Q: What does N12 give for Ru (uniaxially strained by +1.5% along [0001])?
A: The volume is 13.5 Å³ per atom.
Experimentally, unstrained Ru (P63/mmc) has a volume of 13.55 Å³/atom (diffraction).